DFT results

| Crystal | Symmetry | Case | Method | Remark | net spin moment [Bohr magnetons per atom] | expt. |
|---|---|---|---|---|---|---|
| TiTa2NbCo8 | R3m | -1.6% uniaxial deformation along [0001] | PBEsol | - | 0.10 | - |
| MoCrTe4 | P-6m2 | - | rev-vdW-DF2 | - | 0.34 | - |
| La2MnCoSi2 | P-4m2 | under biaxial strain of -1% in the (001) plane | PW91 | - | 0.19 | - |
| alpha-manganese monoarsenide | P63/mmc | - | PBE | - | 1.45 | saturation moment per atom 1.7 μB (hexagonal NiAs-type, single crystal, 0 K, magnetization) |
| CoPtNiAl | Pmmm | - | r²SCAN | - | 0.53 | - |
| RuCo | P3m1 | [0001] axis strained by +1.6%, remaining dimensions unchanged | PBEsol | - | 0.60 | - |
| CdMnTe2 | P3m1 | - | r²SCAN | not the ground state | 1.25 | - |
| RuCoZnSi | F-43m | at 6 GPa | PW91 | - | 0.34 | - |
| Mo3VS8 | P-6m2 | -4.5% biaxial strain in the (0001) plane | PBE+D3(BJ) | - | 0.03 | - |
| manganese disulphide | Pa-3 | ferromagnetic order | LDA | - | 0.33 | - |
| NbMn2Al | Fm-3m | +1% biaxial strain in the (001) plane | LDA | - | 0.49 | - |
| Mn6OsPtN2 | P4/mmm | - | LAK | doubtful | 1.91 | - |
| MnVO4 | P21/c | under biaxial strain of +0.8% in the (010) plane | PBE | - | 0.67 | - |
| WV3O8 | Pmmm | - | rSCAN | - | 0.35 | - |
| Ca3Sc2Mn17Ge8 | Amm2 | - | PBE | - | 0.97 | - |
| Sn2SbVO6 | Pmm2 | - | LDA | - | 0.07 | - |